DFT results

Compound & Space group & Method & Formation energy [eV/atom] & expt. \\
\hline
Sr₂YbPaO₆ & R3̄m & DFT-r2SCAN & -3.42 & - \\
C12H12Cl4N2O2Pu & P-1 & r²SCAN+rVV10 & -0.48 & - \\
YMg3Rh4 & P4/mmm & DFT-r2SCAN & -0.59 & - \\
BiMgFe2O6 & R3 & r²SCAN+U & -1.75 & - \\
Ta2NbWCo2 & Fmm2 & DFT-r2SCAN & -0.08 & - \\
Mg2Cu6P5 & I4/mmm & DFT-r2SCAN & -0.20 & - \\
RbCa₂GaO₄ & Cmcm & DFT-r2SCAN & -2.56 & - \\
LiMg2AtO6 & R3 & DFT-r2SCAN & -1.62 & - \\
HfRhPdAu & Pmmm & DFT-r2SCAN & -0.79 & - \\
Hf₃Nb₂Ge₃ & P6₃/mcm & DFT-r2SCAN & -0.73 & - \\
Li2BeBr4 & I-42m & r²SCAN+rVV10 & -1.47 & - \\
ScCrIr2Sb2 & Pmn21 & DFT-r2SCAN & -0.62 & - \\
C₆H₈ClNO₂ & P1̄ & r²SCAN+rVV10 & -0.38 & - \\
CsCrTe₂O₈ & P3̄ & DFT-r2SCAN & -1.36 & - \\
KRhIO6 & P312 & DFT-r2SCAN & -0.83 & - \\
CsGa(SeO₄)₂ & C2/m & DFT-r2SCAN & -1.24 & - \\
BiMgTaO₅ & P2₁/c & DFT-r2SCAN & -2.48 & - \\
Ba₂ZnSn₃ & Pmm2 & DFT-r2SCAN & -0.63 & - \\
orthorhombic barium silicide & Pnma & DFT-r2SCAN & -0.46 & formation enthalpy -140 kJ/mol (powder, Knudsen effusion vapour pressures) \\
Nb₃CoB₇ & Cmcm & DFT-r2SCAN & -0.64 & - \\
Pd₃Au₂In₃ & P6₃/mcm & DFT-r2SCAN & -0.37 & - \\
YZrGe₄ & Amm2 & DFT-r2SCAN & -0.65 & - \\
Rh₂AlSi & Cmcm & DFT-r2SCAN & -0.91 & - \\
Ce₂AsBr₂ & P3̄m1 & r²SCAN+rVV10 & -1.94 & - \\
MnScBr₆ & C2/m & r²SCAN+U+rVV10 & -1.35 & - \\
MgCr2(PO4)2 & P-1 & r²SCAN+U & -2.46 & - \\
NaLiPuBr₆ & P3̄1c & r²SCAN+rVV10 & -1.67 & - \\
K₂Tl₂S₃ & C2/m & r²SCAN+rVV10 & -0.77 & - \\
KLuNiO₃ & Cmcm & r²SCAN+U & -2.29 & - \\
ScFeGa & Imma & DFT-r2SCAN & -0.42 & - \\
Tl₉BiTe₆ & I4/m & r²SCAN+rVV10 & -0.36 & - \\
Cs₄Cr₂S₅ & P1̄ & r²SCAN+rVV10 & -1.24 & - \\